First-principles data

We ran r2SCANh on ScInN2 (P4/mmm) (at 6 GPa) and found that its theoretical smallest direct gap is 2.093 eV. When Sr₂GaTaO₆ (I4/m) (-3% [001] uniaxial strain, lateral dimensions fixed) is calculated with PBEsol, the theoretical smallest direct gap is 4.162 eV. We ran rVV10 on TiSiO₄ (P2/c) (under 16 GPa) and found that its theoretical smallest direct gap is 2.771 eV. We ran PBEsol on rock-salt CsCl (Fm-3m) (uniaxial [111] strain of -1%) and found that its theoretical smallest direct gap is 4.928 eV. Experimentally, unstrained CsCl (Pm-3m) has a band gap of 8.4 eV (approximate, exciton absorption not clearly separated, optical absorption). We ran LDA on WMoS₃Se (Cm) ((100)-plane biaxial strain: -3%) and found that its theoretical smallest direct gap is 1.216 eV. We ran HSE06@PBE on GaAl₄Sb₅ (Imm2) and found that its theoretical smallest direct gap is 1.736 eV. In the lab, Al0.8Ga0.2Sb (alloy, F-43m) shows a band gap of 1.49 eV (300 K, cast ingot, p-type 8.6e17 to 2.8e18 cm-3, optical). When Al₅P₃As₂ (R3m) (uniaxial [0001] strain of +1%) is calculated with TPSS, the theoretical smallest direct gap is 2.337 eV. When an atomically thin sheet of PbSe (in-plane uniaxial ε = -0.5%, ⊥ shortest lattice translation) is calculated with rVV10, the theoretical smallest direct gap is 1.196 eV. We ran rev-vdW-DF2 on WMoTe4 (C2/m) (+1.5% uniaxial strain along [010], other dimensions held) and found that its theoretical smallest direct gap is 0.974 eV. We ran PBE0@PBE on GaN (P6₃/mmc) and found that its theoretical smallest direct gap is 3.554 eV. Experimentally, GaN (hexagonal, P63mc) has a band gap of 3.4 eV. When Ge₂SiN₄ (Cc) ((001)-plane biaxial strain: -2.4%) is calculated with HSE06@PBE, the theoretical smallest direct gap is 4.490 eV. When Ca₂WMoO₈ (C2) ((010)-plane biaxial strain: +1%) is calculated with HSE06@PBE, the theoretical smallest direct gap is 5.119 eV. When a sheet of Sb2Te3 (+1% biaxial strain in its plane) is calculated with PBE, the theoretical smallest direct gap is 0.854 eV. We ran HSE06@PBE on InGaSSe (P-6m2) (+1.5% biaxial strain in the (0001) plane) and found that its theoretical smallest direct gap is 0.958 eV. When WMoSe₂Te₂ (P3m1) (uniaxial [11-20] strain of +0.75%) is calculated with GW (G0W0 from PBE), the theoretical smallest direct gap is 1.504 eV. When W₂Mo₂S₇Se (Pm) is calculated with PBE+D3(BJ), the theoretical smallest direct gap is 1.317 eV. When hexagonal La₂O₃ (P-3m1) is calculated with HSE06@PBE, the theoretical smallest direct gap is 5.815 eV. Measurements on La2O3 (C-form, Ia-3) find an optical gap of 5.6 eV (film, onset of strong absorption, UV absorption edge). We ran PBE on 27R-SiC and found that its theoretical smallest direct gap is 3.194 eV. In experiments on SiC (3C, F-43m), the smallest direct gap is 6.0 eV (298 K). When FeSi-type RuSi is calculated with HSEsol (remark: doubtful: the step to a band edge, which was taken from another method's bands, may not hold here), the theoretical smallest direct gap is 0.709 eV. Experiment gives it a band gap of 0.31 eV (activated resistivity). When zinc-blende ZnS (F-43m) ((001)-plane biaxial strain: -1%) is calculated with PBE, the theoretical smallest direct gap is 2.015 eV. When unstrained ZnS (β, F-43m) is measured, the band gap is 3.6 eV (0 K). When ferroelectric LiTaO3 (R3c) (+1.5% uniaxial strain along [11-20]) is calculated with PBEsol, the theoretical smallest direct gap is 3.711 eV. In experiments on unstrained LiTaO3 (R3c), the smallest direct gap is 4.9 eV (298 K). We ran BLYP on Ti₂CO₂ (I-4m2) (under 8 GPa) and found that its theoretical smallest direct gap is 0.923 eV. We ran GW (G0W0 from PBE) on ZrHfO₄ (I-4m2) ((001)-plane biaxial strain: +1.5%) and found that its theoretical smallest direct gap is 5.976 eV. We ran PBE on SrIn₂S₄ (Cccm) and found that its theoretical smallest direct gap is 2.192 eV.